Calculated properties

PBE+D3(BJ) predicts that SrGe2 (P-3m1) has a formation energy of -0.6 eV/atom.
RPBE gives the zinc indium gallium oxide Zn₃InGaO₆ (R3m) a calculated band gap of 1.4 eV. Experiment gives Zn3InGaO6 (amorphous) an optical gap of 2.95 eV (298 K, nominal target composition, film Zn content differs, Tauc plot).
PBE predicts that the iron nickel phosphide Fe₃NiP₄ (Cm) has a net magnetic moment of 0.2 μB/atom.
SevenNet-0 (machine-learned potential) gives Zn₂SSe (R3̄m) a formation energy of -0.5 eV/atom.
rSCAN gives a sheet of manganese bismuth telluride MnBi₂Te₄ (strained +6% along both in-plane axes) an ionization energy of 5.3 eV.
PBE predicts that CsCl-type LiAg (Pm-3m) has a volume of 16 Å³/atom. Experiment gives it a volume of 15.90 Å³/atom (diffraction).
GFN1-xTB (tight binding) predicts that TiSi₃C₄ (P4̄m2) has a bulk modulus of 185 GPa.
PBE+U predicts that BeEu3Pd8 (P63/mmc) has a volume of 19 Å³/atom.